BiO2 (bismuth dioxide) in #15 by DFT-HSE06 (remark: doubtful: this method may have relaxed the cell to another structure than the given one) -> calculated band gap 2.25 eV; vs measured: optical gap 2.0 eV (at an unstated temperature)
NiBaBr6 in #166 by DFT-PBEsol -> density of states within about 0.2 eV of the Fermi level 0.359 states/eV per atom, shear modulus (Hill average) 11.56 GPa, Young's modulus (Hill average) 29.94 GPa, elastic constant C11 30.18 GPa, elastic constant C12 14.74 GPa, elastic constant C13 21.24 GPa